A random alloy of Al0.867Ru0.133P (space group F-43m) was studied in r²SCAN, where its volume equals 20.2 Å³/atom.
Within r²SCAN, a random substitutional alloy of TixSc1−xAu4 (x = 0.75) (space group I4/m) is found to have a volume of 17.1 Å³/atom.
Ru3Ba4O10 (space group Cmce) was studied in r²SCAN, where its volume equals 14.8 Å³/atom.
Fe2SrP2 (space group I4/mmm) was studied in r²SCAN, where its volume equals 17.7 Å³/atom.
Within r²SCAN, VCrMg6O8 (space group P4/mmm) is found to have a volume of 9.6 Å³/atom.
A random substitutional alloy of ZrxTi1−xSi (x = 0.25) (space group Pnma) was studied in r²SCAN, where its volume equals 15.5 Å³/atom.
Within r²SCAN, a random substitutional alloy of Cu2ZnGe0.125Sn0.875S4 (space group I-42m) is found to have a volume of 19.6 Å³/atom.
A random substitutional alloy of FexY1−xPd3 (x = 0.75) (space group Pm-3m) was studied in r²SCAN, where its volume equals 15.1 Å³/atom.
Within r²SCAN+U, a random substitutional alloy of MgVAlO4 (space group I4_1/amd) is found to have a volume of 10.1 Å³/atom.
In2O5P (space group P-1) was studied in r²SCAN, where its volume equals 12.5 Å³/atom. In experiments on it, the volume is 12.28 Å³/atom (diffraction).
A random substitutional alloy of CdSnxSi1−xAs2 (x = 0.75) (space group I-42d) was studied in r²SCAN+rVV10, where its volume equals 26.8 Å³/atom.
Within r²SCAN, a random substitutional alloy of CdxMg1−xCN2 (x = 0.367) (space group R-3m) is found to have a volume of 11.7 Å³/atom.
Within r²SCAN, SrV2O6 (space group Pnma) is found to have a volume of 12.5 Å³/atom. In the lab, it shows a volume of 12.49 Å³/atom (diffraction).
Within r²SCAN, a random substitutional alloy of RuAl1−xGax (x = 0.5) (space group Pm-3m) is found to have a volume of 13.4 Å³/atom.
Ga4Au2YCa (space group Amm2) was studied in r²SCAN, where its volume equals 19.2 Å³/atom.
Within r²SCAN+rVV10, LaBiOS2 (space group P4/nmm) is found to have a volume of 22.7 Å³/atom.
PuBr2F (space group P6_3/mmc) was studied in r²SCAN+rVV10, where its volume equals 25.4 Å³/atom.
Cu4Ga3AlSe8 (space group P1) was studied in r²SCAN, where its volume equals 21.8 Å³/atom.
A random substitutional alloy of Ti1.5Ta1.5AlC2 (space group P6_3/mmc) was studied in r²SCAN, where its volume equals 12.9 Å³/atom.
Within r²SCAN+rVV10, Tl2HgBr2Cl2 (space group C2/m) is found to have a volume of 30.8 Å³/atom.
Mg2NiO3 (space group C2/m) was studied in r²SCAN+U, where its volume equals 9.2 Å³/atom.
Within r²SCAN, a random substitutional alloy of FexNi1−xB (x = 0.5) (space group Cmcm) is found to have a volume of 8.0 Å³/atom.
Within r²SCAN, BaV6O11 (space group P63/mmc) is found to have a volume of 10.7 Å³/atom.
A random alloy of V3Si0.75Sn0.25 (space group Pm-3n) was studied in r²SCAN, where its volume equals 13.4 Å³/atom.
RuP3O9 (space group P-1) was studied in r²SCAN, where its volume equals 14.1 Å³/atom.
Within r²SCAN, a random substitutional alloy of (CuxAu1−x)2O (x = 0.875) (space group Pn-3m) is found to have a volume of 13.3 Å³/atom.
olivine-type Mg2GeS4 was studied in r²SCAN, where its volume equals 20.6 Å³/atom.
Within r²SCAN, a random substitutional alloy of Cu2MgSiSe0.417S3.583 (space group Pmn2_1) is found to have a volume of 18.9 Å³/atom.
Within r²SCAN, a random substitutional alloy of Ni3Ge0.5Sn0.5 (space group Pm-3m) is found to have a volume of 11.8 Å³/atom.
A random substitutional alloy of FexCo1−xTi2S4 (x = 0.733) (space group C2/m) was studied in r²SCAN (remark: One of its two starts of the spins gave no result, and may have been far lower, so its energies are only upper limits), where its volume equals 16.8 Å³/atom.
Within r²SCAN, chalcopyrite MgGeAs2 is found to have a volume of 24.7 Å³/atom.
Within r²SCAN, a random alloy of SrZr0.625Sn0.375O3 (space group Pnma) is found to have a volume of 13.7 Å³/atom.